DFT results

## hexagonal WNb3Se8 [P6_3/mmc]
vdW-DF-cx results
D_calc: 7.32 g/cm^3
energy relative to competing phases: 4 meV/atom
DOS at the Fermi level: 0.54 per eV per atom

## hexagonal Zr4Sc9RbO2 [P-6m2]
r2SCAN meta-GGA results
ΔEf: -0.7 eV per atom

## trigonal IrAl8In6TlO24 [P-3m1]
r2SCANh results
D_calc: 6.51 g/cm^3

## monoclinic Cd2Cs2O3 [C2/m]
r2SCANh results
calculated band gap: 2.1 eV

## orthorhombic PdMn3 [Pmmm]
r2SCAN meta-GGA results
average formation energy E_f for a vacancy set: 1.60 eV

## rhombohedral Mo2Ni6Sb2O17 [R32]
r2SCAN+U+rVV10 results
remark: the magnetic order is undecided
largest local moment: 1.70 μB
spontaneous magnetization: 0.00 T
energy of the lowest non-ferromagnetic order relative to the ferromagnetic state: -14 meV per magnetic atom

## Ca2ErTaO6 [Pc]
HSE06 hybrid DFT results
ion-clamped dielectric constant: 3.73
min ω_opt(Γ): 68 cm-1
highest zone-centre vibrational frequency including the LO shift: 766 cm-1

## NaCa3CeV3O13 [P1]
r2SCAN+U results
D_calc: 3.79 g/cm^3
energy relative to competing phases: 23 meV/atom

## tetragonal TaNiSr2O6 [I4/m]
r2SCAN meta-GGA results
remark: the magnetic order is undecided
total magnetic moment per atom: 0.1 Bohr magnetons per atom

## monoclinic V9Te8 [Pm]
r2SCAN meta-GGA results
average volume per atom: 23 Å3/atom

## hexagonal Ir3Os3Re [P6_3/m], (12-31) surface
r2SCAN meta-GGA results
surface energy per unit area: 3.4 J/m^2

## tetragonal HfInAgS4 [P4_122]
r2SCAN+rVV10 results
D_calc: 5.67 g/cm^3
energy relative to competing phases: 7 meV/atom
cohesive energy Ec: 4.62 eV per atom

## Ca8Ge15MoO40 [Pm]
r2SCANh results
average volume per atom: 11 Å3/atom

## Lu3Y4Pd4 [I4/mmm]
r2SCAN meta-GGA results
average volume per atom: 24 Å3/atom

## Li2CrO4 [Fd-3m]
r2SCAN meta-GGA results
average volume per atom: 10 Å3/atom
experiment: Li2CrO4 (R-3): volume 12.68 Å³/atom (diffraction)

## trigonal Be2SrSiO5 [P31c]
r2SCAN meta-GGA results
bulk modulus K: 150 GPa